Simulation summary

As measured, Al2Cu (I4/mcm) has a volume of 14.96 Å³/atom (diffraction). With GGA-PBEsol, we obtain for fluorite-type Al2Cu [Fm-3m] an average volume per atom of 15.7 Å^3/atom.
With PET-OMat-S (machine-learned potential), we obtain for orthorhombic In<sub>3</sub>AlN<sub>4</sub> [Pmm2] an average volume per atom of 14.5 Å^3/atom.
Calculations on tetragonal CsKF<sub>2</sub> [P4/mmm] with DFT-LDA (remark: doubtful) yield a harmonic mean of the directional hole effective masses of 1.672 m_e.
With GGA-PBE, we obtain for trigonal RuCo<sub>2</sub> [P-3m1] (on the lattice of RuIr2) an average DOS within approximately ±0.2 eV of the Fermi level of 1.667 states/eV per atom, a mean magnitude of the group velocity on the Fermi surface of 2.661 10⁵ m/s, a spin polarisation near the Fermi level of -34.12 % and a max. atomic spin moment m<sub>s</sub> of 1.909 Bohr magnetons.
Experimentally, NiAl (CsCl structure, Pm-3m) at ambient pressure has a band gap of 0 eV (metallic, no gap). With GGA-PBEsol, we obtain for B2 NiAl (at 4 GPa) a calculated electronic band gap of 0.00 eV.
With GGA-PBEsol, we obtain for orthorhombic W<sub>6</sub>Mo [Fmmm] (+2% biaxial strain in the (010) plane) an average volume per atom of 16.0 Å^3/atom.
With GGA-PBEsol, we obtain for WMo3 [P2/m] (-0.75% biaxial strain in the (001) plane) a lattice parameter a of 2.700 angstrom, a b of 4.400 angstrom, a lattice constant c of 5.233 angstrom, a density of 12.79 g/cm3, an average nearest-neighbor distance of 2.700 angstrom and a shortest Mo nearest-neighbour distance of 2.700 angstrom.
Experimentally, unstrained PdCu3 (Pm-3m) has a volume of 12.56 Å³/atom (diffraction). With GGA-PBEsol, we obtain for L12 PdCu3 [Pm-3m] (-1% biaxial strain in the (111) plane) an average volume per atom of 12.1 Å^3/atom.
Calculations on tetragonal InAuO [P4<sub>2</sub>22] with SCAN yield a calculated electronic band gap of 0.00 eV.
With MACE-MPA-0 (machine-learned potential), we obtain for monoclinic Cu<sub>7</sub>Zn [P2/m] (-2% uniaxial strain along [100]) an average volume per atom of 12.2 Å^3/atom.
With MACE-MPA-0+D3(BJ) (machine-learned potential), we obtain for trigonal InGaAs<sub>2</sub> [P3m1] a lowest q = 0 optical phonon frequency ν<sub>opt</sub> (minus sign if imaginary) of 46.81 cm⁻¹.
Calculations on orthorhombic Ga<sub>3</sub>AlP<sub>4</sub> [Amm2] (at 6 GPa) with GW (G₀W₀@PBEsol) yield a calculated electronic band gap of 2.02 eV.
With GGA-PBE, we obtain for hexagonal Co<sub>2</sub>AgCu [P-6m2] an average volume per atom of 13.1 Å^3/atom.
With GGA-PBEsol, we obtain for cubic Dy<sub>2</sub>Hf<sub>2</sub>O<sub>7</sub> [Fd-3m] a max. atomic spin moment m<sub>s</sub> of 4.820 Bohr magnetons.
Measurements on Al0.5In0.5N (alloy, wurtzite, P63mc) find an optical gap of 2.56 eV (film, sputtered on sapphire, degenerate n-type 10^20-10^21 cm-3, Burstein-Moss shifted). With HSE, we obtain for trigonal AlInN<sub>2</sub> [P3m1] a calculated electronic band gap of 2.20 eV.
Calculations on fcc Nb with EAM (force field) yield a ΔE relative to P6/mmm of 19.73 meV per atom.